compound & symmetry & system & measured & functional & remark & result \\
\hline
spinel ZnCo$_2$O$_4$ & - & - & - & optB88-vdW & - & energy of formation -1.47 eV per atom \\
CoSb$_3$ skutterudite & - & - & - & BEEF-vdW & - & elastic constant C33 167 GPa; elastic constant C44 46.9 GPa; elastic constant C66 46.9 GPa \\
PtHg$_2$ & P4/mmm, tetragonal & - & a = 4.687, c = 2.913 Å (diffraction) & rVV10 & - & lattice constant a 4.853 Å; lattice constant c 3.023 Å \\
rutile SnO$_2$ & P4$_2$/mnm, tetragonal & - & static permittivity = 9 (ceramic) & revPBE & - & static permittivity 13.3 \\
wolframite-type MgWO$_4$ & P2/c, monoclinic & - & refractive index = 1.988 (at 633 nm, least principal value, prism coupler) & PBE+D3 & of the electrons alone, at long wavelengths & refractive index 2.09; birefringence 0.229 \\
NbCo$_3$ & P6$_3$mc, hexagonal & - & NbCo3 (phase not stated): formation enthalpy = -14.1 kcal/mol (298 K) & BEEF-vdW, with its ensemble's spread & - & energy of formation -0.07 eV per atom \\
hexagonal CuS & - & - & - & HSEsol & the same as without the splitting, since it is a metal in HSEsol & highest phonon at Γ with LO-TO splitting 519 cm⁻¹ \\
C40 CrSi$_2$ & P6$_2$22, hexagonal & - & a = 4.428, c = 6.369 Å (hexagonal CrSi2 type, 300 K) & MS2 & - & lattice constant a 4.378 Å; lattice constant c 6.294 Å \\
Cs$_2$HgSn$_3$Se$_8$ & P2$_1$2$_1$2$_1$, orthorhombic & - & volume = 33.20 Å³/atom (293 K, diffraction) & optB86b-vdW & - & volume 33.2 Å³ per atom \\
C15 LuAl$_2$ & - & - & - & rev-vdW-DF2 & - & energy of formation -0.49 eV per atom \\
β-GeS2 & P21/c & on the r2SCAN+rVV10 structure & GeS2 (amorphous, glass): optical gap = 3.2 eV (approximate) & an optimally tuned hybrid with spin-orbit coupling & - & calculated band gap 4.27 eV \\
rock-salt KI & - & - & C44 = 3.7 GPa (cubic, single crystal, 298 K) & vdW-DF2 & - & elastic constant C33 31.5 GPa; elastic constant C44 3.9 GPa; elastic constant C66 3.9 GPa \\
EuB$_6$ & Pm-3m, cubic & - & saturation moment per atom = 1 μB (cubic hexaboride) & AM05 & in its own antiferromagnetic order & net moment 0.00 μB per atom \\
D03 Fe$_3$Ga & - & - & - & rev-vdW-DF2 & - & net moment 1.50 μB per atom \\
ThOSe & P4/nmm & - & - & HSEsol & - & energy of formation -3.20 eV per atom \\
TmZn & Pm-3m & - & shear modulus = 38.1 GPa (single crystal, 300 K, Hill average of measured single-crystal elastic constants), Young's modulus = 97 GPa (single crystal, 300 K, Hill average of measured single-crystal elastic constants), Poisson's ratio = 0.27 (single crystal, 300 K, Hill average of measured single-crystal elastic constants), C11 = 103 GPa (300 K), C12 = 55.2 GPa (at 300 K) & PBE & - & isotropic shear modulus 35.5 GPa; isotropic Young's modulus 90.2 GPa; isotropic Poisson's ratio 0.272; elastic constant C11 96.3 GPa; elastic constant C12 50.7 GPa; elastic constant C13 50.7 GPa \\
CrB-type NiB & - & - & volume = 8.02 Å³/atom (diffraction) & r2SCANh & - & volume 7.8 Å³ per atom \\
TbScO3 & Pnma & - & - & PBE+D3 & - & energy of formation -3.62 eV per atom \\
senarmontite (Sb$_2$O$_3$) & - & - & Sb2O3 (Pccn): optical gap = 3.32 eV (taking the transition as direct, at an unstated temperature, by diffuse reflectance, on a powder) & r2SCAN+D3 & - & calculated least direct gap 3.73 eV \\
perovskite RbCoF$_3$ & - & - & static permittivity = 6.32 (infrared reflectivity fit) & r2SCAN+D3, with PBEsol+U's ε∞ & - & static permittivity 6.4 \\
C15 GdRh$_2$ & - & - & saturation moment per atom = 2.27 μB (cubic Laves) & BEEF-vdW & - & net moment 2.32 μB per atom \\
Cu6Sn5 & C2/c & - & shear modulus = 35.9 GPa (ultrasonic pulse-echo), Young's modulus = 112.3 GPa (η, monoclinic), Poisson's ratio = 0.31 (ultrasonic pulse-echo) & LDA & - & isotropic shear modulus 46.1 GPa; isotropic Young's modulus 121 GPa; isotropic Poisson's ratio 0.311; elastic constant C11 179 GPa; elastic constant C12 73.8 GPa; elastic constant C13 71.6 GPa \\
YbCl2 & Pbca & - & formation enthalpy = -191.1 kcal/mol (298 K) & PBEsol & - & energy of formation -2.32 eV per atom \\
KInS$_2$ & C2/c, monoclinic & - & - & PBE & - & lattice constant a 11.203 Å; lattice constant b 11.199 Å; lattice constant c 15.296 Å; cell angle β 101.28 degrees \\